First-principles data

Within GGA-PBE, Fe4TeS7 (R3, #146) is found to have a mean atomic volume of 14.2 A^3/atom.
Within RPBE, Sn2Ni3S2 (R-3m, #166) is found to have a mean atomic volume of 17.6 A^3/atom. When it is measured, the volume is 16.19 Å³/atom (diffraction).
Within GGA-PBEsol, NbSi2C3 (P3m1, #156) is found to have a mean atomic volume of 11.5 A^3/atom.
HfMoO5 (Pmc21) was studied in r²SCAN, where its mean atomic volume equals 16.9 A^3/atom.
Within GGA-PBEsol, Li4I3Cl (Pm-3m, #221) is found to have a mean atomic volume of 23.8 A^3/atom.
Y4As2S3 (P-6m2, #187) was studied in optB88-vdW, where its mean atomic volume equals 25.6 A^3/atom.
Within PET-OMat-S (machine-learned potential), AlGa3N4 (P3m1, #156) is found to have a mean atomic volume of 11.5 A^3/atom.
Within r²SCAN, LaSiGeNbO8 (I-4m2) is found to have a mean atomic volume of 12.4 A^3/atom.
Within Stillinger-Weber (force field), zinc-blende mercuric telluride is found to have a mean atomic volume of 33.7 A^3/atom. In the lab, it shows a volume of 33.85 Å³/atom (diffraction).
Within rev-vdW-DF2, rock-salt ScS (Fm-3m) is found to have a mean atomic volume of 17.4 A^3/atom. In the lab, ScS (Fm-3m) shows a volume of 17.23 Å³/atom (diffraction).
Sn3Ge5 (P-43m, #215) was studied in CHGNet 0.3.0 (machine-learned potential), where its mean atomic volume equals 28.7 A^3/atom.
Within SevenNet-l3i5 (machine-learned potential), BiTlSeTe (R3m, #160) is found to have a mean atomic volume of 33.6 A^3/atom.
SrCdAl2Sb (P3m1) was studied in GGA-PBEsol, where its mean atomic volume equals 26.9 A^3/atom.
Sn (P63/mmc) was studied in DFT-LDA, where its mean atomic volume equals 34.2 A^3/atom. Measurements on Sn (I41/amd) find a volume of 27.06 Å³/atom (298 K, diffraction).
In2AlN3 (Cmc21) was studied in r2SCAN+rVV10, where its mean atomic volume equals 13.6 A^3/atom.
rock-salt hafnium mononitride was studied in r²SCAN, where its mean atomic volume equals 11.6 A^3/atom. In the lab, it shows a volume of 11.53 Å³/atom (diffraction).
Within PET-OMat-S (machine-learned potential), CrWO6 (Imma, #74) (remark: doubtful: it relaxed to a cell whose proportions differ from the given one's by over 8%) is found to have a mean atomic volume of 16.0 A^3/atom.
MgCd2S3 (Cm) was studied in GGA-PBEsol (remark: doubtful: it relaxed to a cell whose proportions differ from the given one's by over 8%), where its mean atomic volume equals 24.0 A^3/atom.
Within r²SCAN, AlGaIn3P5 (R3m, #160) is found to have a mean atomic volume of 23.5 A^3/atom.
GaAlN2 (Cm) was studied in GGA-PBEsol, where its mean atomic volume equals 10.9 A^3/atom.
Pb3SeTe2 (I4/mmm, #139) was studied in GGA-PBEsol, where its mean atomic volume equals 31.6 A^3/atom.
AlGaScLuO6 (R3, #146) was studied in SevenNet-0 (machine-learned potential), where its mean atomic volume equals 10.8 A^3/atom.
GeHf4SnN8 (Pm, #6) was studied in PET-OMat-S+D3(BJ) (machine-learned potential), where its mean atomic volume equals 15.1 A^3/atom.
Within PET-OMAD-S (machine-learned potential), MoWN2 (Imm2, #44) is found to have a mean atomic volume of 10.0 A^3/atom.